rock-salt NaBr (Fm-3m) by DFT (LDA) => V/N 24.1 Å3/atom [observed: volume = 26.64 Å³/atom (diffraction)]
rock-salt NaCl (Fm-3m) by DFT-PBEsol => Hill shear modulus 15.57 GPa, Hill-averaged Young's modulus 39.07 GPa, C$_{11}$ 56.67 GPa, C$_{12}$ 11.50 GPa, C$_{44}$ 12.09 GPa, max. Γ phonon freq. (computed cell) 188.9 cm^-1 [observed: shear modulus = 14.7 GPa (295 K, Voigt-Reuss-Hill average of measured elastic constants), Young's modulus = 39.96 GPa, C11 = 48.6 GPa (NaCl type, single crystal), C12 = 12.7 GPa (NaCl type, single crystal), C44 = 12.6 GPa (rock-salt, single crystal, 293 K)]
B$_3$N$_2$P (I$\bar{4}$m2), -2% biaxial strain in the (100) plane by HSE06@PBE => calculated E$_g$^dir 2.201 eV
cesium hexachloroplumbate(IV) (Fm$\bar{3}$m), +1.2% biaxial strain in the (001) plane by DFT-PBEsol => lowest ω$_{opt}$(Γ) (< 0 if imaginary) 37.76 cm^-1